{"formula": "ordered Ga0.5Al0.5N", "sg": "P3m1, trigonal", "case": "(11-20) slab, d_slab = 7.9 Å", "xc": "HSE06@PBE", "ionisation energy [eV]": 6.6}
{"formula": "rutile TiO2", "case": "(110) slab, d_slab = 6.6 Å", "xc": "RPBE", "ionisation energy [eV]": 7.1, "experiment": "ionisation energy = 8 eV ((110) face)"}